{"formula": "tetragonal CdFeO₂", "sg": "P4/mmm, No. 123", "xc": "HSE06", "maximum local spin moment [Bohr magnetons]": 3.674}
{"formula": "tetragonal Lu₄Mn₃O₁₀", "sg": "I4/mmm, No. 139", "xc": "r²SCAN", "maximum local spin moment [Bohr magnetons]": 3.940}
{"formula": "Zn2CrFe3O8", "sg": "R-3m", "xc": "r²SCAN", "maximum local spin moment [Bohr magnetons]": 4.120}
{"formula": "rhombohedral KFeP₃O₉", "sg": "R3, No. 146", "xc": "r²SCAN", "maximum local spin moment [Bohr magnetons]": 3.680}
{"formula": "tetragonal Mg₂FeIr₅B₂", "sg": "P4/mbm, No. 127", "xc": "PBE", "maximum local spin moment [Bohr magnetons]": 2.940}
{"formula": "westerveldite (iron arsenide)", "xc": "PBEsol", "maximum local spin moment [Bohr magnetons]": 0.911, "lab value": "ordered moment = 0.5 μB (MnP type, for Fe, double-helical spin order)"}
{"formula": "Cu₂MnBr₆", "case": "freestanding sheet, in the Cu₂ReBr₆ lattice", "xc": "PBE", "remark": "doubtful", "maximum local spin moment [Bohr magnetons]": 3.371}
{"formula": "double perovskite strontium copper tungstate", "xc": "AM05", "maximum local spin moment [Bohr magnetons]": 0.446, "lab value": "ordered moment = 0.57 μB (for Cu, 3 K, high-flux neutron powder diffraction)"}
{"formula": "tetragonal MnTe (manganese telluride)", "sg": "I-4m2, No. 119", "case": "at a pressure of 6 GPa", "xc": "RPBE", "maximum local spin moment [Bohr magnetons]": 3.795, "lab value": "MnTe (NiAs type, P63/mmc) at ambient pressure: ordered moment = 5 μB (for Mn)"}
{"formula": "monoclinic MnPS₃ (manganese phosphorus trisulfide)", "sg": "C2/m, No. 12", "case": "biaxially strained by +2.4% in the (001) plane, cell otherwise fixed", "xc": "TASK", "maximum local spin moment [Bohr magnetons]": 4.450, "lab value": "unstrained MnPS3 (C2/m): ordered moment = 4.43 μB (for Mn, by neutron diffraction)"}
{"formula": "rhombohedral MnO (manganese(II) oxide)", "sg": "R-3m, No. 166", "case": "-3% biaxial strain parallel to (0001)", "xc": "HSE06", "remark": "doubtful: differences from other cells or methods may come from unequal k-meshes, smearings or other settings", "maximum local spin moment [Bohr magnetons]": 4.234, "lab value": "unstrained MnO (NaCl type, rhombohedrally distorted, R-3m): ordered moment = 4.7 μB (for Mn)"}
{"formula": "rhombohedral Cu₂TiSnO₆", "sg": "R3, No. 146", "xc": "LDA", "maximum local spin moment [Bohr magnetons]": 0.625}